Within HSE06, CaZrN$_2$ [R-3m] (-0.5% biaxial strain parallel to (0001)) is found to have a calculated smallest direct gap of 2.121 eV.

Within HSE06, In$_2$S$_2$Se [Immm] is found to have a calculated smallest direct gap of 1.430 eV.

CdMg2S2Se [R3m] was studied in HSE06, where its calculated smallest direct gap equals 2.558 eV.

Sb2S2Se [R-3m] (at 3 GPa) was studied in r2SCAN+rVV10, where its calculated smallest direct gap equals 0.350 eV. In the lab, Sb2S2Se (alloy, Pnma) shows a band gap of 1.42 eV (film, optical transmission).

Within HSE06, NaPbIrH$_6$ [P3m1] is found to have a calculated smallest direct gap of 3.325 eV.

ordered HgSn$_{0.5}$Si$_{0.5}$P$_2$ [I-4] was studied in HSE06, where its calculated smallest direct gap equals 1.207 eV and its orientationally averaged effective hole mass (harmonic average) equals 0.225 mₑ.

CaHgI2 [R-3m] was studied in r2SCANh, where its calculated smallest direct gap equals 4.287 eV.

Within AM05, InNbO4 [P2/c] (+4.5% shear strain between [100] and [010]) is found to have a calculated smallest direct gap of 3.436 eV.

Within HSE06, K$_4$CdBi$_2$ [R-3m] is found to have a calculated smallest direct gap of 0.920 eV.

Within PBEsol, InAl$_2$BAs$_4$ [Amm2] (fixed InAl$_2$BP$_4$ cell) is found to have a calculated smallest direct gap of 0.182 eV.

Within r2SCAN+D3(BJ), ScSeF [C2/m] (ε$_{biax}$ = +2.25% in the (001) plane, all other strains zero) is found to have a calculated smallest direct gap of 2.078 eV.

LaHfN$_2$I [P2$_1$/m] (under an applied pressure of 2 GPa) was studied in HSE06, where its calculated smallest direct gap equals 2.978 eV.

TlKCl$_2$ [R-3m] was studied in HSE06, where its calculated smallest direct gap equals 4.712 eV.

Within r2SCAN+rVV10, hexagonal BN (uniaxial [1-100] strain of +1.5%, laterally clamped) is found to have a calculated smallest direct gap of 5.109 eV. Experiment gives BN (hexagonal layered, P63/mmc) a smallest direct gap of 6.36 eV (film, 300 K, photocurrent excitation spectroscopy).

KNbTe$_2$ [P6$_3$/mmc] was studied in DD-r2SCANH, where its calculated smallest direct gap equals 1.168 eV.

Within vdW-DF-cx, tetragonal SrC$_2$ [I4/mmm] (+1.2% biaxial strain parallel to (110)) is found to have a calculated smallest direct gap of 2.291 eV.

K2TlAsBr6 [R3] (on the lattice of K2TlAsCl6) was studied in rev-vdW-DF2, where its calculated smallest direct gap equals 1.195 eV.

Within HSE06, Ag$_2$PtF$_6$ [R-3] ([1-100], [0001] shear strain component = +2.25%) (remark: doubtful: it relaxed to a cell whose proportions differ from the given one's by over 8%) is found to have a calculated smallest direct gap of 4.429 eV, an elastic strain energy of -1.017 meV per atom and a tangential stress of -0.109 GPa.

Within MN12-SX, Sr2BiNbO6 [R-3] (on the lattice of Ba2BiNbO6) is found to have a calculated smallest direct gap of 3.477 eV.

ordered In$_{0.4}$Al$_{0.6}$P$_{0.8}$Sb$_{0.2}$ [R3m] (ε$_{biax}$ = +2% in the (11-20) plane, all other strains zero) was studied in HSE06, where its calculated smallest direct gap equals 0.957 eV, its elastic strain energy equals 10.27 meV per atom and its ⟨σ$_∥$⟩ (tension positive) equals 3.263 GPa.

Within r2SCAN, NaLuSb$_2$O$_6$ [R3] (remark: doubtful: two programs disagree under PBEsol) is found to have a calculated smallest direct gap of 2.522 eV.

Pb4SSeTe2 [R3m] (at 3 GPa) was studied in sX-LDA, where its calculated smallest direct gap equals 0.590 eV.

ordered GaP$_{0.2}$As$_{0.6}$Sb$_{0.2}$ [R3m] was studied in HISS, where its calculated smallest direct gap equals 0.946 eV.

SrCa$_2$As$_2$ [P-3m1] (-2.4% biaxial strain parallel to (0001)) was studied in r2SCAN+D3(BJ)-ATM, where its calculated smallest direct gap equals 2.137 eV.